1. CoGaIrZn in F-43m: DFT (PBEsol) ρ 12.73 g/cc, average nearest-neighbour interatomic distance 2.539 Å, unit-cell edge length a 5.863 Å, mean bond length between the Co site and its 8 nearest neighbours 2.539 Å
2. BrIrO in Pmmn: DFT-LDA (remark: doubtful: it includes the strain energy of another functional's geometry) E_f -0.52 eV atom⁻¹
3. CsKP2Zn2 in P-3m1: HSE06 hybrid DFT E_f -0.49 eV atom⁻¹
4. AgGa2Mg6 in P-62m, lattice fixed to that of Mg6CuGa2: HSE06 hybrid DFT computed energy gap 0.00 eV
5. CoZnZr2 in P4/mmm: DFT (PBEsol) (remark: not the ground state; doubtful) incompressibility 138 GPa
6. CrN2W2Zr in P4mm: PBEsol+DMFT largest screened d-shell local moment in the paramagnetic phase 0.048 μ_B, maximum instantaneous local moment of a d shell 1.818 μ_B, effective mass enhancement 1.037
7. C4Hf4Zr in I4/m: PET-MAD-S 1.6 (machine-learned potential) incompressibility 175 GPa
8. 51R-SiC in R3m, +1.2% uniaxial strain along [0001]: r2SCAN meta-GGA energy relative to the unstrained structure 2.559 meV/atom, stress along the uniaxial loading direction (positive for tension) 6.677 GPa
9. Hf2FeCoNi2GaAl in Pmm2, on the lattice of Ti2FeCoNi2GaAl: r2SCAN meta-GGA DOS within ~0.2 eV of EF 0.336 states/eV per atom, highest spin magnetic moment among all atomic sites 1.241 μ_B
10. Cu2Sb4Sr3Zn2 in P-3m1: MACE-MPA-0 (machine-learned potential) E_f -0.61 eV atom⁻¹
11. AlGeTa in I4mm: SCAN DOS within ~0.2 eV of EF 0.762 states/eV per atom, average Fermi velocity 3.866 10⁵ m/s
12. O4TaY in Cmc21: r2SCAN meta-GGA E_f -3.51 eV atom⁻¹ [lab value: O4TaY (M' monoclinic, P2/c): formation enthalpy -2067 kJ/mol (powder, 298 K, oxide melt solution calorimetry with literature oxide enthalpies)]
13. F12HfPb2Zr in C222: r2SCAN meta-GGA cell volume per atom 14.0 Å3/atom
14. B20 MnSi in P213: OFR2 DOS within ~0.2 eV of EF 0.477 states/eV per atom, spin polarisation of the electronic states near the Fermi level -76.37 %, highest spin magnetic moment among all atomic sites 1.083 μ_B [lab value: ordered moment 0.4 μB (B20, for Mn, approximate, low-temperature helical phase)]
15. Ta4W5 in I4/mmm: DFT (PBEsol) computed energy gap 0.00 eV
16. Mn2Se4Si in I-42m: PBEsol+DMFT computed energy gap 2.19 eV